Computed values

With GGA-PBEsol, we obtain for cubic CuW₂O₆ in Fm3̄m a volume of 12.5 Å³ per atom.
Calculations on trigonal Cd₃Be₃SSe₅ in P3m1 with SevenNet-l3i5+D3(BJ) (machine-learned potential) yield a volume of 21.8 Å³ per atom.
With LDA, we obtain for tetragonal Ag₂Li₄BiSb in P4/nmm (uniaxially strained by +1% along [100]) a volume of 16.9 Å³ per atom.
Calculations on tetragonal MgGeO₂ in P4/nmm with rev-vdW-DF2 yield a volume of 13.5 Å³ per atom.
Calculations on tetragonal TiTaCN in P4/mmm with MACE-MPA-0 (machine-learned potential) yield a volume of 10.3 Å³ per atom.
With SevenNet-l3i5 (machine-learned potential), we obtain for rhombohedral Nb₂CN in R3̄m a volume of 11.2 Å³ per atom.
Calculations on hexagonal MgCo₆Ge₃Si₃ in P6̄m2 (at p = 3 GPa) with GGA-PBE yield a volume of 12.4 Å³ per atom.
Calculations on NiMo2 in P-3m1 with EAM (force field) yield a volume of 15.5 Å³ per atom.
Calculations on trigonal Ti₂Nb₃VN₆ in P3m1 (+1% (0001) biaxial strain) with GGA-PBEsol yield a volume of 9.9 Å³ per atom.
Calculations on LiZnF3 in Pnma with SevenNet-0 (machine-learned potential) yield a volume of 10.8 Å³ per atom.
With PET-OMAD-S (machine-learned potential), we obtain for spinel germanium nitride (uniaxially strained by +1% along [110]) a volume of 10.0 Å³ per atom.
Calculations on trigonal Zr₁₀Sn₇ in P3̄1m with GGA-PBEsol yield a volume of 22.0 Å³ per atom.
Calculations on B2 TiRu with r²SCAN yield a volume of 14.5 Å³ per atom. Measurements on TiRu (Pm-3m) find a volume of 14.47 Å³/atom (diffraction).
With SevenNet-l3i5 (machine-learned potential), we obtain for CsCl-type LiPd in Pm-3m a volume of 13.5 Å³ per atom. Measurements on LiPd (Pm-3m) find a volume of 13.19 Å³/atom (diffraction).
Calculations on hexagonal gallium nitride in P6₃/mmc with MACE-MPA-0 (machine-learned potential) yield a volume of 9.7 Å³ per atom. In experiments on GaN (P63mc), the volume is 11.52 Å³/atom (diffraction).
With PET-OMAD-S+D3(BJ) (machine-learned potential), we obtain for trigonal ordered GaTe₀.₅Se₀.₅ in P3m1 (P3m1 ordered phase, 10% dissimilar pairs) a volume of 25.3 Å³ per atom.
With GGA-PBE, we obtain for orthorhombic rubidium trisulfide in Cmc2₁ (+0.5% (100) biaxial strain) a volume of 32.3 Å³ per atom. In the lab, unstrained Rb2S3 (Cmc21) shows a volume of 30.28 Å³/atom (diffraction).
Calculations on cubic Laves phase CaRh₂ (at p = 7.5 GPa) with GGA-PBE yield a volume of 17.1 Å³ per atom.
With PET-OMat-S (machine-learned potential), we obtain for rhombohedral ordered Al₀.₅Ga₁.₅O₃ in R3 (+1.5% (0001) biaxial strain) a volume of 9.9 Å³ per atom.
With GGA-PBEsol, we obtain for orthorhombic BaSrZr₂O₆ in Amm2 a volume of 14.4 Å³ per atom.
With LDA, we obtain for orthorhombic BaSrTiSnO₆ in Pmmm (-1.2% (100) biaxial strain) a volume of 12.5 Å³ per atom.
Calculations on monoclinic gallium oxide (uniaxially strained by +1% along [010]) with PET-OMat-S+D3(BJ) (machine-learned potential) yield a volume of 10.8 Å³ per atom. When unstrained Ga2O3 (C2/m) is measured, the volume is 10.44 Å³/atom (273 K, diffraction).
Calculations on tetragonal lutetium niobate in P4̄m2 with LAK yield a volume of 11.7 Å³ per atom.
Calculations on cubic VTiO₃ in Pm3̄m (at p = 4 GPa) with GGA-PBEsol yield a volume of 10.7 Å³ per atom.